NbMnP2O6 (P1, No. 1) by r2SCAN+U+rVV10 → calculated least direct gap 0.60 eV
Th3P4-type Th3As4 by HSE06 → calculated least direct gap 0.74 eV; vs measured: band gap 0.43 eV (experimental value quoted from the Gmelin handbook)
Cu2La2O5 (Pnma, No. 62) by r2SCAN+U → calculated least direct gap 1.47 eV
BaFe4O7 (C2/c) by r2SCAN+U → calculated least direct gap 3.22 eV
IrY2O5 (P-1, No. 2) by r2SCAN → calculated least direct gap 0.26 eV
YSbO3 (Pnma, No. 62) by HSE06 → calculated least direct gap 3.85 eV, calculated band gap with spin-orbit coupling 3.45 eV
SbICl2 (P-1, No. 2) by HSE06 → calculated least direct gap 3.58 eV
ScAgS2 (C2, No. 5) by HSE06 → calculated least direct gap 2.79 eV, calculated band gap with spin-orbit coupling 1.91 eV
OsMg2TlO6 (P-1, No. 2) by HSE06 → calculated least direct gap 1.60 eV, density 7.44 g/cm³, energy above competing phases 42 meV/atom
KYSe2 (R-3m) by HSE06 → calculated least direct gap 3.67 eV
RuAu2O6 (P-1, No. 2) by r2SCAN → calculated least direct gap 0.60 eV
MoMgY2O6 (P21/c, No. 14) by r2SCAN → calculated least direct gap 0.59 eV